Simulation summary

## TaNbSe5 (Cm)
GGA-PBE results
minimum first-shell distance around Ta: 2.357 angstrom
maximum distance from Ta to its first-shell neighbors: 2.584 angstrom

## AlB7P8 (P-6m2)
PBE+D3(BJ) results
hole effective mass (harmonic mean over directions): 0.465 m_e

## Al3YLa2O9 (P-3m1)
r2SCAN+D3(BJ)-ATM results
ΔHf: -3.63 eV atom⁻¹

## hexagonal AlYO3 (P63/mmc), -2.4% strain applied along the [1-100] axis
r²SCAN results
mean strain normal to the load axis: 0.783 %

## IrTiSi2 (P21/m), +0.75% strain applied along the [001] axis
GGA-PBEsol results
volume per atom: 14.0 Å³/atom

## Ti2BiNaO6 (C2/m), +2% equibiaxial strain in (100), other strain components zero
r²SCAN results
remark: doubtful
hole effective mass (harmonic mean over directions): 1.165 m_e

## Ti4C3N (R-3m), ε_biax = +1.2% in the (0001) plane
GGA-PBEsol results
lattice strain Δd/d0 of the (0001) planes: -0.605 %

## ordered Hg0.5Zn0.5Te (P3m1)
GGA-PBEsol results
lowest zone-center optical phonon frequency (negative if imaginary): 25.04 cm^-1

## VTaO5 (I4mm)
r²SCAN results
volume per atom: 17.0 Å³/atom
observed: VTaO5 (Pnma): volume = 16.19 Å³/atom (diffraction)

## InMgTe2I (P2/m)
GGA-PBEsol results
ΔHf: -0.44 eV atom⁻¹

## ordered In0.5Al1.5O3 (Cm)
PBE+D3(BJ) results
volume per atom: 10.7 Å³/atom

## MoTiN2 (Cc), ε_biax = -1.5% in the (100) plane
optB88-vdW results
density of states N(E) averaged over approximately EF ± 0.4 eV: 0.418 states/eV per atom

## KTiPCl (R3m)
GGA-PBE results
magnetic moment per atom: 0.25 μB per atom

## GaInO3 II
GGA-PBEsol results
computed minimum direct energy gap: 1.743 eV
observed: GaInO3 (β-Ga2O3 type, C2/m): band gap = 3.3 eV (approximate)

## ScSi2NbO8 (I-4m2)
GGA-PBEsol results
computed minimum direct energy gap: 3.054 eV

## α-TiO (C2/m)
MACE-MPA-0 (machine-learned potential) results
ΔHf: -2.58 eV atom⁻¹
observed: formation enthalpy = -542.7 kJ/mol (monoclinic, 298 K)

## ordered TiSi0.5Sn0.5 (Pmmm)
DFT-LDA results
remark: doubtful
mean magnitude of the group velocity on the Fermi surface: 3.474 10⁵ m/s

## TiSrO3 (Imma), ε_biax = -1.6% in the (001) plane
MACE-MPA-0 (machine-learned potential) results
strain energy per atom: 6.793 meV atom⁻¹
mean in-plane normal stress in the tension-positive convention: -5.643 GPa

## MoSSe (P-6m2), ε_biax = +1.6% in the (0001) plane
PBE+D3(BJ) results
unit-cell edge length a: 3.262 angstrom
c-axis length: 12.33 angstrom
ρ_calc: 6.052 g/cm^3
average nearest-neighbor distance: 2.475 angstrom
minimum first-shell distance around Se: 2.524 angstrom
maximum distance from Se to its first-shell neighbors: 2.524 angstrom

## ordered Ga0.5Al0.5P0.375As0.625 (Pm), -0.8% strain applied along the [010] axis
PET-OMat-S (machine-learned potential) results
volume per atom: 22.5 Å³/atom

## MnGa4 (Im-3m), -1.5% uniaxial strain along [111]
GGA-PBE results
magnetic moment per atom: 0.00 μB per atom

## Zn2SrP2 (P-3m1), applied [11-20]–[0001] shear of +1.5%
DFT-LDA results
remark: doubtful
electron effective mass: 0.31 m_e

## ordered ZrGe0.5Si0.5O4 (I-4), +1.6% strain applied along the [100] axis
GGA-PBE results
c-axis length: 10.62 angstrom
ρ_calc: 5.429 g/cm^3
average nearest-neighbor distance: 1.805 angstrom
minimum first-shell distance around Si: 1.675 angstrom
maximum distance from Si to its first-shell neighbors: 1.679 angstrom
mean strain normal to the load axis: -0.517 %

## Cd2LiGe (F-43m)
RPBE results
density of states N(E) averaged over approximately EF ± 0.2 eV: 0.412 states/eV per atom
mean magnitude of the group velocity on the Fermi surface: 9.112 10⁵ m/s

## ScPb2TaO6 (Pmm2)
r²SCAN results
unit-cell edge length a: 4.024 angstrom
unit cell dimension b: 8.140 angstrom
c-axis length: 4.218 angstrom
ρ_calc: 8.850 g/cm^3
average nearest-neighbor distance: 2.050 angstrom
minimum first-shell distance around Ta: 1.851 angstrom

## spinel MgRh2O4 (Fd-3m)
GGA-PBEsol results
Hill-averaged shear modulus GH: 50.31 GPa
E_VRH: 138.3 GPa
elastic constant C11: 234.8 GPa
elastic constant C12: 159.0 GPa
elastic constant C44: 60.82 GPa

## Cd2PbS2Se (P3m1)
PBE0 results
computed minimum direct energy gap: 2.781 eV

## ScPSe2Te2 (P-6m2)
MACE-MPA-0 (machine-learned potential) results
remark: doubtful: it includes the strain energy of another functional's geometry
ΔHf: -0.46 eV atom⁻¹

## TaAlSr2O6 (P4/mmm)
mBJ results
hole effective mass (harmonic mean over directions): 1.450 m_e

## CrKCsF6 (F-43m), using the CsKMoF6 cell parameters
DFT-LDA results
average nearest-neighbor distance: 2.080 angstrom
average nearest-neighbor distance at the 6-coordinate Cr site: 1.816 angstrom

## Ni3Pd2PtMn2 (Pmm2)
PET-OMat-S (machine-learned potential) results
volume per atom: 13.2 Å³/atom

## otavite (CdCO3) (R-3c), ε_biax = +1.5% in the (0001) plane
RPBE results
volume per atom: 12.7 Å³/atom
observed: unstrained CdCO3 (R-3c): volume = 11.39 Å³/atom (diffraction)